Calculated properties

## zinc-blende CdTe (F4̄3m), (110) face, 9.4 Å film
PBEsol+D3(BJ) results
electron affinity: 3.85 eV
measured: CdTe (F-43m): electron affinity = 4.28 eV

## Mg₃CdZn₄O₈ (Pm), neutral Mg vacancy (site 3 of 3), 32-atom cell
PBE+U results
M_tot per cell: 2 μ_B
maximum local spin moment: 0.358 μ_B

## zinc-blende MgSe (F4̄3m), (110) face, 6.3 Å film
HSE06@PBE results
computed minimum direct band gap: 3.642 eV
measured: bulk MgSe (zinc blende, F-43m): band gap = 4.05 eV (300 K)

## Sr₂OS (R3̄m), (112̄0) face, 7.9 Å film
PBEsol results
remark: doubtful: it includes the strain energy of another functional's geometry
surface energy γ: 0.69 J/m²

## Hf₃C₂N (C2/m)
PBE results
remark: doubtful: it includes the strain energy of another functional's geometry
formation energy from the elements: -1.37 eV per atom

## K₄I₂BrCl (I4/mmm)
PET-OMat-S (machine-learned potential) results
formation energy from the elements: -1.69 eV per atom

## NiRu (P4/mmm), (101) face, 4.2 Å film
AM05 results
work function Φ: 5.02 eV

## Fe₅CoNi₄ (P2/m), (110) face, 8.5 Å film
MACE-MPA-0 (machine-learned potential) results
surface energy γ: 2.57 J/m²